Formula	Space group	System	Method	Volume [Å^3/atom]	lab value
rhombohedral HfV₄C₂N₃	R3m	at 8 GPa	DFT (PBEsol)	9.0	-
rhombohedral barium manganite	R3m	(0001) in-plane biaxial strain of +3%	r2SCAN meta-GGA	13.5	unstrained BaMnO3 (P63/mmc): volume = 13.54 Å³/atom (diffraction)
tetragonal lithium nickel oxide	I4₁/amd	-	DFT (PBE)	8.4	-
tetragonal SiAl₇	P4/mmm	-	DFT (PBEsol)	15.9	-
trigonal SnSiNSb	P3m1	at 2 GPa	DFT-LDA	22.6	-
orthorhombic ordered Sn₀.₅Si₀.₅O₂	Fmmm	-	DFT (PBEsol)	23.0	-
thenardite (sodium sulfate)	-	-	SevenNet-l3i5 (machine-learned potential)	13.1	volume = 12.67 Å³/atom (diffraction)
monoclinic CoNiB₂ (cobalt nickel boride)	P2₁/m	under uniaxial strain of -2.4% in the [001] direction	DFT (PBEsol)	7.6	-
YScInN3	Imm2	-	PET-OMat-S+D3(BJ) (machine-learned potential)	12.8	-
tetragonal Ti₂Cr₂Ni₄Si₇ (titanium chromium nickel silicide)	I4/mmm	-	DFT (PBE)	12.4	-
orthorhombic intermetallic CoCd₂	Fddd	-	RPBE	18.8	-
monoclinic ReCrO₄ (rhenium chromium oxide)	C2/m	-	PBE+U	10.8	volume = 10.23 Å³/atom (diffraction)